Simulation summary

formula & space group & case & method & result & experimental value \\
\hline
hcp zinc metal & - & - & vdW-DF & volume 15.4 Å³/atom & volume = 15.21 Å³/atom (diffraction) \\
GeSi7 & Pm, no. 6 & - & HSE06 hybrid DFT & theoretical smallest direct gap 0.985 eV & - \\
CoZr3Ni2Si3 & P3m1, no. 156 & (0001)-plane biaxial strain: -2% & PET-MAD-S 1.6 (machine-learned potential) & volume 16.4 Å³/atom & - \\
In3GaAs2Sb2 & P-4m2, no. 115 & (001)-plane biaxial strain: +0.75% & PET-OMAD-S (machine-learned potential) & energy relative to the unstrained cell 0.674 meV/atom; mean in-plane stress, positive in tension 0.481 GPa & - \\
Pd & Fm-3m & - & GGA-PBE & elastic constant C44 65.18 GPa & C44 = 71.7 GPa (single crystal, 300 K, adiabatic) \\
RbCsAu6S4 & Cm & - & HSE06@PBE & theoretical smallest direct gap 2.438 eV & - \\
SrCaSbI & Pmmm & - & DFT-LDA & lowest optical phonon at the zone centre (negative if imaginary) 41.74 cm⁻¹ & - \\
MgZnO2 & Pmc21 & - & r2SCAN meta-GGA & static dielectric constant 7.0 & - \\
hexagonal molybdenum monophosphide & - & -3% uniaxial deformation along [11-20] & DFT-LDA & density of states within about 0.2 eV of the Fermi level 0.362 states/eV per atom; mean Fermi velocity 6.592 10⁵ m/s; energy relative to the unstrained cell 12.53 meV/atom; uniaxial stress, positive in tension -9.759 GPa & - \\
PdNiAu2Sn4 & P-3m1, no. 164 & (0001)-plane biaxial strain: -1.2% & GGA-PBEsol & density of states within about 0.2 eV of the Fermi level 0.374 states/eV per atom; energy relative to the unstrained cell 3.062 meV/atom; mean in-plane stress, positive in tension -2.001 GPa & - \\
PdPt3 & R-3m & on the lattice of PdNi3 & WC & theoretical band gap 0.00 eV & - \\
NiGa2SnO6 & P-6m2, no. 187 & - & PBE+U & density of states within about 0.2 eV of the Fermi level 0.125 states/eV per atom & - \\